Computed values

In$_{3}$GaAl$_{3}$P$_{7}$ (R3m, rhombohedral) was studied in DFT (r2SCAN), where its theoretical smallest direct gap equals 1.395 eV.
Within LAK, stannite Cu$_{2}$CdSnSe$_{4}$ (I-42m, tetragonal) (-3.6% biaxial strain in the (100) plane, other dimensions held) is found to have a theoretical smallest direct gap of 0.379 eV. In experiments on unstrained Cu2CdSnSe4 (tetragonal, I-42m), the band gap is 0.96 eV.
Within hybrid DFT (HSE06), ScInAl$_{2}$N$_{4}$ (C2/m, monoclinic) (at 6 GPa) is found to have a theoretical smallest direct gap of 3.296 eV.
Within N12-SX, Mg$_{3}$BN$_{3}$ (P4/mmm, tetragonal) (-1% biaxial strain in the (001) plane) is found to have a theoretical smallest direct gap of 1.768 eV.
LiZrIrPb (F-43m, cubic) was studied in hybrid DFT (HSE06), where its theoretical smallest direct gap equals 2.539 eV, its hole mass (harmonic mean over directions) equals 0.568 m_e, its shear modulus (Hill average) equals 69.21 GPa, its Young's modulus (Hill average) equals 179.2 GPa, its elastic constant C11 equals 206.7 GPa and its elastic constant C12 equals 114.8 GPa.
Within rSCAN, F (P6$_{3}$/m, hexagonal) (at 4 GPa) is found to have a theoretical smallest direct gap of 3.813 eV.
half-Heusler TiPtGe (F-43m, cubic) (+1.5% biaxial strain in the (110) plane) was studied in hybrid DFT (HSE06), where its theoretical smallest direct gap equals 2.409 eV.
Within PBEsol0, RbH$_{2}$I (Pmmn, orthorhombic) (on the lattice of CsH2I) is found to have a theoretical smallest direct gap of 5.974 eV.
Within HSE06+D3(BJ), GaAlO$_{3}$ (R3m, rhombohedral) (at 2 GPa) is found to have a theoretical smallest direct gap of 4.417 eV. As measured, GaAlO3 (alloy, R-3c) has a band gap of 6.45 eV (film, XPS energy-loss onset).
Ge$_{2}$SSe$_{3}$ (Cm, monoclinic) was studied in r2SCAN+D3(BJ), where its theoretical smallest direct gap equals 1.562 eV.
Within r2SCANh+SOC, Cs$_{2}$Pb$_{2}$BrCl$_{5}$ (Cm, monoclinic) is found to have a theoretical smallest direct gap of 3.455 eV.
Within hybrid DFT (HSE06), Au$_{2}$AlGaS$_{4}$ (I-4, tetragonal) (on the lattice of Ag2AlGaS4) is found to have a theoretical smallest direct gap of 1.457 eV.
Ca2AuP (Fm-3m) (on the lattice of Ba2AuP) was studied in DFT (LDA) (remark: doubtful: the gap is so narrow that the bands may be crossed or inverted), where its theoretical smallest direct gap equals 0.112 eV.
AgBaIrH$_{6}$ (F-43m, cubic) was studied in DD-RSH-CAM, where its theoretical smallest direct gap equals 5.641 eV.
Within hybrid DFT (HSE06), Ba$_{2}$CdO$_{3}$ (C2/c, monoclinic) (on the lattice of Ba2ZnO3) is found to have a theoretical smallest direct gap of 3.747 eV.
InAlO$_{3}$ (C2/m, monoclinic) was studied in HSE06+D3(BJ), where its theoretical smallest direct gap equals 3.818 eV, its hole mass (harmonic mean over directions) equals 2.340 m_e, its shear modulus (Hill average) equals 53.66 GPa, its Young's modulus (Hill average) equals 144.2 GPa and its Poisson's ratio (Hill average) equals 0.344.